Calculated properties

PtSe2Br6 [P-1] was studied in PET-OMat-S+D3(BJ) (machine-learned potential) (remark: without LO-TO splitting), where its highest phonon wavenumber at q = 0 (without LO–TO splitting) equals 270 cm^-1.

CsRbCd2P2 [P4mm, no. 99] (ε_biax = +1.6% in the (001) plane, all other strains zero) was studied in PET-MAD-S 1.6+D3(BJ) (machine-learned potential) (remark: without LO-TO splitting), where its highest phonon wavenumber at q = 0 (without LO–TO splitting) equals 235 cm^-1.

Ca2CdIn [P4/mmm, no. 123] was studied in DFT-PBEsol (remark: without LO-TO splitting), where its highest phonon wavenumber at q = 0 (without LO–TO splitting) equals 161 cm^-1.

MgYZnGa [F-43m] (on the lattice of MgYAuGa) was studied in hybrid DFT (HSE06) (remark: without LO-TO splitting), where its highest phonon wavenumber at q = 0 (without LO–TO splitting) equals 207 cm^-1.

Within vdW-DF3-opt2, PdSe2 [P21/c, no. 14] (at 1 GPa) (remark: without LO-TO splitting) is found to have a highest phonon wavenumber at q = 0 (without LO–TO splitting) of 233 cm^-1. In the lab, PdSe2 (orthorhombic puckered pentagonal layered, Pbca) at ambient pressure shows a highest zone-centre phonon of 271.5 cm⁻¹ (300 K, Raman).

Within HSEsol, Pt2Si [I4/mmm, no. 139] (remark: without LO-TO splitting) is found to have a highest phonon wavenumber at q = 0 (without LO–TO splitting) of 346 cm^-1.

HfPtNiIn [F-43m, no. 216] was studied in hybrid DFT (HSE06) (remark: without LO-TO splitting), where its highest phonon wavenumber at q = 0 (without LO–TO splitting) equals 160 cm^-1.

Within r2SCAN+D3(BJ), titanite-type CaGe2O5 [C2/c] (remark: without LO-TO splitting) is found to have a highest phonon wavenumber at q = 0 (without LO–TO splitting) of 885 cm^-1.